Calculated properties

Cu2 In1 Ta1 (Fm-3m), +3% (110) biaxial strain by PET-OMat-S (machine-learned potential) -> volume 16.1 Å³/atom
C2 N1 Zr3 (P-3m1) by OFR2 -> volume 12.6 Å³/atom
As1 Ba4 Cl5 (Immm) by r²SCAN+D3(BJ)-ATM -> volume 36.1 Å³/atom
Pb4SnSTe4 (R-3m) by PET-OMat-S (machine-learned potential) -> volume 33.1 Å³/atom
GaAl5N4P2 (P3m1), at 4.5 GPa by PET-OMAD-S (machine-learned potential) -> volume 12.9 Å³/atom
S1 Se2 Te1 Zr2 (Pm) by r²SCAN+rVV10 -> volume 26.9 Å³/atom
Au4 In1 Pd1 (P-1) by HSEsol -> volume 17.0 Å³/atom
gamma-FeSi2, -0.5% (111) biaxial strain by PBEsol -> volume 12.8 Å³/atom [experimental value: unstrained FeSi2 (P4/mmm): volume = 12.47 Å³/atom (diffraction)]